First-principles data

crystal	symmetry	system	experiment	theory	remark	result
ordered Sc$_{0.5}$Al$_{0.5}$N	C2/m, #12	ε$_{biax}$ = +1.6% in the (010) plane, all other strains zero	-	LDA	-	energy relative to the unstrained cell 8.962 meV/atom; mean in-plane stress, positive in tension 8.972 GPa
VSnSe$_{4}$	P-3m1, #164	magnetic moments reversed on every other (0001) plane	-	PBE+D3(BJ)	-	lattice constant a 3.651 Å; lattice constant c 11.63 Å; density 6.005 g/cm³; mean distance to the nearest neighbour 2.614 Å
MnPdF$_{4}$	Cmmm, #65	magnetic moments reversed on every other (110) plane	-	PBEsol	-	volume 13.2 Å³/atom
InN	F-43m, #216	biaxially strained by +3% in the (111) plane	InN (F-43m): highest zone-centre phonon = 457 cm⁻¹ (film, Raman scattering)	GFN1-xTB (tight binding)	without LO-TO splitting	top optical phonon 415 cm-1
NaCu$_{3}$O$_{2}$	R-3m, #166	at 10 GPa	-	HSE06	-	computed smallest direct gap 2.879 eV
GeSi$_{2}$N$_{4}$	P2$_{1}$/m, #11	biaxially strained by -0.5% in the (100) plane	-	GFN1-xTB (tight binding)	-	energy relative to the unstrained cell 0.588 meV/atom; mean in-plane stress, positive in tension -1.596 GPa
Al2TeS	Fmmm	at 1 GPa	-	PET-OMAD-S (machine-learned potential)	-	volume 22.8 Å³/atom
Re$_{2}$FeCu	Pmm2, #25	-	-	vdW-DF-cx	-	density of states within about 0.2 eV of the Fermi level 0.776 states/eV per atom; mean Fermi velocity 3.649 10⁵ m/s; spin polarisation near the Fermi level -5.97 %; largest spin moment on one atom 1.644 μB
Sc$_{4}$Mn$_{7}$Al	P-3m1, #164	-2% uniaxial strain parallel to [11-20]	-	r²SCAN	-	computed band gap 0.00 eV
Nb$_{2}$MoReS$_{8}$	Pmm2, #25	-	-	PBE+D3(BJ)	-	volume 17.7 Å³/atom
MgSi$_{3}$	P-6m2, #187	-	-	RPBE	-	energy of formation 0.41 eV/atom
CrN	Fm-3m, #225	lattice parameters set to NbN values	-	WC	-	net moment 1.41 μB/atom
W$_{2}$TiVO$_{8}$	Cmm2, #35	-	-	r²SCAN	-	density of states within about 0.4 eV of the Fermi level 0.354 states/eV per atom
hexagonal YAlO3	P63/mmc	-	-	GW (G0W0@PBE)	-	computed band gap 5.58 eV
Ba2SrHf3O9	P-3m1	-	-	r²SCAN	-	computed smallest direct gap 4.360 eV
Al3PAsSb	Imm2	-	-	PBE	doubtful	mean electron mass 0.18 m_e